DFT results

1. CaZn7O8 [P3m1]: DFT (r2SCAN) formation energy -1.8 eV per atom
2. LaZnSbO [P4/nmm]: DFT (r2SCAN) density 6.62 g/cm³, energy above competing phases -70 meV/atom, cohesive energy 4.64 eV/atom
3. beta-InSe, scheme: MBD-FI, parts: layers: HSE06+MBD-FI exfoliation energy in HSE06+MBD-FI 11.4 meV/Å²
4. AgCuAl2Se4 [I-42m]: DFT (r2SCAN) formation energy -0.7 eV per atom
5. Al4TiO8 [C2/m]: hybrid DFT (HSE06) calculated band gap 4.2 eV
6. Gd3Pd4 [R-3], (11-20) face: DFT (r2SCAN) surface energy 1.2 J/m²
7. Pr3Si2S8I [C2/c], (101) face: r2SCAN+rVV10 surface energy 0.6 J/m²
8. Zr3SnO8 [P1], temperature: 300: Boltzmann equation in r2SCAN mean lattice thermal conductivity in r2SCAN at 300 K 6.77 W/(m K), lattice thermal conductivity in its worst direction at 300 K by the Boltzmann equation in r2SCAN 6.11 W/(m K), ratio of the best direction's lattice thermal conductivity to the worst's at 300 K by the Boltzmann equation in r2SCAN 1.24, mean width of the phonons, as a share of their frequency, at 300 K by the Boltzmann equation in r2SCAN 1.81 %, share of the lattice thermal conductivity that is tunnelling between modes at 300 K by the Boltzmann equation in r2SCAN 6.14 %
9. WS2 [P6_3/mmc]: HSE06+D3 calculated band gap 1.3 eV [lab value: band gap 1.3 eV (2H, bulk)]
10. Bi2OS2 [P4/nmm]: G0W0 with spin-orbit coupling calculated band gap 0.8 eV [lab value: band gap 0.99 eV (tetragonal layered, CeOBiS2 type, powder, diffuse reflectance)]
11. AuSb [Fm-3m], wavelength: 633, thickness: 10: DFT (r2SCAN) least plasma energy over polarisations 9.93 eV, ratio of the second-greatest to the greatest of the three principal plasma energies 1, reflectance at 633 nm 79 %, plasmonic quality −ε1/ε2 at 633 nm 1.25, lightness L* 90, redness a* 4
12. cryolite-type Na3CrF6, (10-2) face: DFT (r2SCAN) (remark: may be polar) surface energy 0.9 J/m²